Crystal	Space group	System	Method	Remark	Result	measured
trigonal W3MoS3Se5	P3m1, No. 156	-3% [11-20] uniaxial strain	SevenNet-l3i5+D3(BJ) (machine-learned potential)	-	V/N 18.7 Å3/atom	-
hexagonal CsCrSe2O6	P6_3mc, No. 186	-	PBE+U	-	V/N 18.5 Å3/atom	-
orthorhombic HfZrVN3	Imm2, No. 44	-	PBE	-	DOS within ~0.2 eV of E_F 0.432 states/eV per atom; spin polarization near the Fermi level 18.06 %; largest local magnetic moment (spin contribution) 1.088 Bohr magnetons	-
trigonal CrFeP2	P-3m1, No. 164	-	MACE-MPA-0 (machine-learned potential)	without LO-TO splitting	ω_max(Γ) 339 cm⁻¹	-
monoclinic Al13Os4	C2/m, No. 12	-	PBE	-	unit cell dimension a 17.72 Å; lattice parameter b 4.241 Å; c lattice constant 7.814 Å; density 6.983 g/cm3; nearest-neighbor distance averaged over all atoms 2.563 Å; β angle of the conventional unit cell 115.8 deg	-
cubic Ag2HgSn	F-43m, No. 216	-	revPBE	-	V/N 22.4 Å3/atom	-
3R-CaSi2	R-3m, No. 166	-	PBEsol	without LO-TO splitting	ω_max(Γ) 419 cm⁻¹	CaSi2 (layered Zintl phase, R-3m): highest zone-centre phonon = 415 cm⁻¹ (powder, Raman spectroscopy)
TiO2-II	-	+2% [010] uniaxial strain	PBEsol	-	unit cell dimension a 4.504 Å; lattice parameter b 5.608 Å; c lattice constant 4.866 Å; density 4.316 g/cm3; nearest-neighbor distance averaged over all atoms 1.870 Å; shortest center-to-vertex distance in the O coordination polyhedron 1.870 Å	TiO2 (Pbcn): a = 4.531, b = 5.501, c = 4.906 Å (powder, on the paper's own axes); unstrained TiO2 (α-PbO2 type, orthorhombic, Pbcn): density = 4350 kg/m³ (theoretical (X-ray) density)
trigonal MnZn7O8	P3m1, No. 156	-	PBE+U	-	net spin moment 0.31 μB/atom	-
rhombohedral Mg2TiGeO6	R3, No. 146	at 10 GPa	PBEsol	-	harmonic average of the effective mass of holes over crystal directions 1.525 m₀	-
GaSe	-	two-dimensional structure	PBEsol	-	average in-plane Young's modulus of the sheet 73.63 N/m	-
pyrochlore Tl2Mn2O7	-	-	PBE+U	-	net spin moment 0.54 μB/atom	saturation moment per atom = 0.498 μB (pyrochlore)
tetragonal KLaSn2Se6	P4/mmm, No. 123	-	PET-OMat-S (machine-learned potential)	without LO-TO splitting	ω_max(Γ) 192 cm⁻¹	-
orthorhombic CrNbO4	Cmcm, No. 63	-	r²SCAN	not the ground state	density 4.605 g/cm3; nearest-neighbor distance averaged over all atoms 1.865 Å; unit cell dimension a 5.712 Å; lattice parameter b 8.730 Å; c lattice constant 6.042 Å; average distance from the Nb site to its 4 nearest neighbors 1.861 Å	-
orthorhombic Ge2N2O	Cmc2_1, No. 36	-	PBE	-	theoretical E_g 2.58 eV	-
rhombohedral Ti4HfCN4	R3m, No. 160	-	PBEsol	doubtful: it includes the strain energy of another functional's geometry	E_f -1.80 eV per atom	-
Na4SrTe2F2	P4/mmm	-	PBE+D4	-	theoretical direct band gap 0.729 eV	-
SnGe2Si3N8	Pm	+2.4% biaxial strain in the (010) plane	PBE	-	unit cell dimension a 8.050 Å; lattice parameter b 3.045 Å; c lattice constant 8.188 Å; density 4.311 g/cm3; nearest-neighbor distance averaged over all atoms 1.811 Å; shortest center-to-vertex distance in the Sn coordination polyhedron 1.988 Å	-
SiC	P-6m2	-	PET-OMAD-S (machine-learned potential)	-	C44 81.11 GPa; ν_H 0.213; polycrystalline longitudinal elastic wave velocity v_l 11.02 km s⁻¹; polycrystalline shear wave velocity 6.651 km s⁻¹; elastic-constant Debye temperature T_D 988.6 K	SiC (3C, F-43m): Debye temperature = 1200 K; SiC (6H, 15R and 3C mixture): Poisson's ratio = 0.165 (ceramic, hot-pressed, mixed polytypes); SiC (phase not stated): longitudinal speed of sound = 13.06 km/s (approximate), transverse speed of sound = 7.57 km/s (typical polycrystalline ceramic, density 3.16 g/cm3)
wurtzite BN	-	+3% [11-20] uniaxial strain	PBEsol	-	unit cell dimension a 2.554 Å; c lattice constant 4.199 Å; density 3.419 g/cm3; nearest-neighbor distance averaged over all atoms 1.559 Å; shortest center-to-vertex distance in the B coordination polyhedron 1.559 Å; distance from boron to the furthest atom in its first coordination sphere 1.586 Å	unstrained BN (wurtzite (B4), P63mc): a = 2.55, c = 4.215 Å (X-ray powder diffraction); unstrained BN (wurtzite, P63mc): density = 3.48 g/cm³ (300 K)
rhombohedral YSc3InN5	R3m, No. 160	-	PBE	-	unit cell dimension a 3.286 Å; c lattice constant 39.89 Å; density 5.457 g/cm3; nearest-neighbor distance averaged over all atoms 2.296 Å	-
cubic PbMgFeH6	F-43m, No. 216	at 12 GPa	PBEsol	-	unit cell dimension a 6.576 Å; density 6.853 g/cm3; nearest-neighbor distance averaged over all atoms 1.748 Å; shortest center-to-vertex distance in the H coordination polyhedron 1.583 Å; distance from hydrogen to the furthest atom in its first coordination sphere 1.583 Å; change in cell volume -13.22 %	-
rock-salt CrN	Fm-3m	-	PBEsol	not the ground state; doubtful: the average over energy may be far from the value at the Fermi level itself, and can even change the other way	DOS within ~0.2 eV of E_F 1.210 states/eV per atom	-
rhombohedral BaAg2Pb	R-3m, No. 166	-	PBEsol	-	E_f -0.21 eV per atom	-
monoclinic HfWTi2C4	C2/m, No. 12	+1.8% shear deformation between [100] and [010]	SevenNet-0 (machine-learned potential)	-	elastic strain energy 1.620 meV/atom; stress in shear 2.658 GPa	-
SnReS3Se	P3m1	-	PBE	doubtful: it includes the strain energy of another functional's geometry	E_f -0.04 eV per atom	-
LaTiAl2O6	R32	at 8 GPa	PBE	-	net spin moment 0.10 μB/atom	-
monoclinic BiSb3SeTe5	Cm, No. 8	-	HSE06@PBE	doubtful: the gap is so narrow that the bands may be crossed or inverted	theoretical direct band gap 0.027 eV	-
monoclinic Cs2V6O13	C2/m, No. 12	-	r²SCAN	-	net spin moment 0.00 μB/atom	-
trigonal BaHg2CTe	P3m1, No. 156	-	PBE	-	V/N 27.6 Å3/atom	-
monoclinic CoPtNi2Si4	P2_1/m, No. 11	+0.8% (001) biaxial strain	GFN1-xTB (tight binding)	doubtful: it relaxed to a cell whose proportions differ from the given one's by over 8%	elastic strain energy 0.912 meV/atom; mean in-plane normal stress in the tension-positive convention 1.292 GPa	-
monoclinic PtNi3Si4	Pm, No. 6	+1.5% (001) biaxial strain	PBE	-	V/N 13.2 Å3/atom	-